DFT results

Calculations on Mn4Ni5Be intermetallic (P4/mmm, no. 123) with r²SCAN yield a calculated E_gap of 0.00 eV. With HSE06, we obtain for SrH2SiO4 (I-42d) a calculated E_gap of 7.34 eV. With r²SCAN, we obtain for thorium iron germanide (ThFe2Ge2) (I4/mmm, no. 139) a calculated E_gap of 0.00 eV. In experiments on LiF (Fm-3m), the band gap is 13.6 eV (direct). With HSE06, we obtain for wurtzite LiF (P63mc) a calculated E_gap of 10.02 eV. As measured, SrHfO3 (Pnma) has a band gap of 6.1 eV (film, spectroscopic ellipsometry). With HSE06, we obtain for strontium hafnium oxide (Pnma, no. 62) a calculated E_gap of 5.85 eV. Calculations on L21 Co2FeAl with r²SCAN yield a calculated E_gap of 0.00 eV. With r²SCAN, we obtain for Hf2BP (P63/mmc, no. 194) a calculated E_gap of 0.00 eV. Calculations on beryllium cobalt sulfide (Be3Co2S5) (I-4m2, no. 119) with r²SCAN yield a calculated E_gap of 0.84 eV. With r²SCAN, we obtain for SrZn(CO3)2 (I-42d, no. 122) a calculated E_gap of 4.88 eV. In experiments on LiCl (rock salt, Fm-3m), the band gap is 9.4 eV (mostly low-temperature values). With HSE06, we obtain for lithium chloride (F-43m, no. 216) a calculated E_gap of 7.38 eV. Calculations on cerium iron boride (Ce4Fe3B6) (R-3m, no. 166) with r²SCAN yield a calculated E_gap of 0.00 eV. Calculations on tetragonal lithium manganese dioxide with r²SCAN+U yield a calculated E_gap of 1.91 eV.